Formula, Space group, Case, experiment, Functional, Remark, Result
Ni3Ga, -, "slab cut parallel to the (111) plane, around 8 Å in thickness", -, DFT (r2SCAN), doubtful, electron work function 4.83 eV
Mg3ZnCd2Te6, "P31m, no. 157", -, -, DFT (r2SCAN), -, hole conductivity effective mass (directional harmonic mean) 0.345 mₑ; ΔE_mix vs. P3m1 MgZnTe2 and P3m1 MgCdTe2 -3.684 meV atom⁻¹
TaWS2Se2, "P3m1, no. 156", "S-site Cl (next to 3 W), 1 of 8 replaced", -, r²SCAN+rVV10, -, "near-Fermi-level density of states (DOS, window half-width ≈ 0.4 eV) 0.367 states/eV per atom"
Cu3AsS4, Pmn21, -, "density 4.5 g/cm³ (enargite), a = 7.399, b = 6.428, c = 6.145 Å (single crystal, 293 K, single-crystal XRD, on the paper's own axes)", DFT (PBE), -, ρ_calc 4.338 g/cc; mean NN distance 2.292 Å; a-axis length 7.484 Å; b-axis lattice constant 6.496 Å; lattice parameter c 6.201 Å; mean separation ⟨d⟩ between arsenic and its 4 closest neighbors 2.291 Å
NaTiAsCl, R3m, -, -, DFT (LDA), -, E_f -1.00 eV/atom
VWN2(100) surface, "Imm2, no. 44", film 5.7 angstroms in thickness, -, DFT (PBE), -, mean NN distance 2.025 Å; slab thickness d between the centres of the outermost atoms 4.047 Å; smallest interatomic separation 1.973 Å
C11b Hf2Cu, -, -, -, DFT (PBEsol), -, "near-Fermi-level density of states (DOS, window half-width ≈ 0.4 eV) 0.602 states/eV per atom"
NbWS4, "P-6m2, no. 187", -, -, PBE+D3(BJ), -, a-axis length 3.226 Å; lattice parameter c 12.00 Å
GaAl5N6, P31m, "(10-10) surface, 9.4 Å film", -, HSE06@PBE, -, calculated Eg (direct) 4.120 eV
zinc-blende GaSb, F-43m, "(110) surface, 13.2 Å film", "electron affinity 4.06 eV (single crystal, (110) face, photoelectric threshold minus gap)", DFT (PBE), -, conduction band minimum below the vacuum level 4.08 eV
SbAsI6, "R3, no. 146", "atomically thin sheet, 2-layer stack", -, r²SCAN+D3(BJ), doubtful, E_vac − E_VBM 6.15 eV
YInB2N4, Cm, "(010) surface, 5.8 Å film", -, DFT (PBE), -, E_vac − E_VBM 4.35 eV
InSiGeNbO8, "I-4m2, no. 119", -, -, DFT (PBEsol), -, ΔE_mix vs. I-4m2 InSi2NbO8 and I-4m2 InGe2NbO8 7.727 meV atom⁻¹
α-MgPd3, "I4/mmm, no. 139", -, -, LAK, doubtful, "near-Fermi-level density of states (DOS, window half-width ≈ 0.4 eV) 0.640 states/eV per atom"
W4BO(100) surface, "I-4m2, no. 119", film 4.4 angstroms in thickness, -, PET-OMat-S (machine-learned potential), -, surface energy σ 1.48 J/m2
InS, "Fm-3m, no. 225", -, -, PET-MAD-S 1.6 (machine-learned potential), -, highest phonon frequency at q = 0 for the cell used in the calculation 190.8 cm⁻¹